How well do first-principles methods describe CaHI (P4/nmm)?

### Density
| source | value | notes |
|---|---|---|
| lab | 3.76 g/cm³ | PbFCl type |
| lab | 3.65 g/cm³ | PbClF type, 298 K |
| rev-vdW-DF2 | 4 g/cm³ | calculated |
| optB86b-vdW | 4.01 g/cm³ | calculated |
| r²SCAN+rVV10 | 3.97 g/cm³ | calculated |
| HSE06+D3 | 3.85 g/cm³ | calculated |
| r²SCAN | 3.79 g/cm³ | calculated |
| vdW-DF-cx | 4.07 g/cm³ | calculated |

### Lattice constant a
| source | value | notes |
|---|---|---|
| lab | 4.063 Å | PbFCl type |
| lab | 4.024 Å | powder, Guinier X-ray diffraction |
| lab | 4.071 Å | PbFCl type |
| HSE06+D3 | 3.994 Å | calculated |

### Lattice constant c
| source | value | notes |
|---|---|---|
| lab | 8.941 Å | diffraction |
| lab | 8.923 Å | PbFCl type |
| HSE06+D3 | 9.082 Å | calculated |

### Volume
| source | value | notes |
|---|---|---|
| lab | 24.70 Å³/atom | diffraction |
| vdW-DF-cx | 22.85 Å³/atom | calculated |
| HSE06+D3 | 22.07 Å³/atom | calculated |
| optB86b-vdW | 23.16 Å³/atom | calculated |
| PET-OMat-S+D3(BJ) (machine-learned potential) | 22.54 Å³/atom | calculated |
| rev-vdW-DF2 | 23.24 Å³/atom | calculated |
| r²SCAN+rVV10 | 23.42 Å³/atom | calculated |
| r²SCAN+D3(BJ) | 23.44 Å³/atom | calculated |
| r²SCAN | 24.51 Å³/atom | calculated |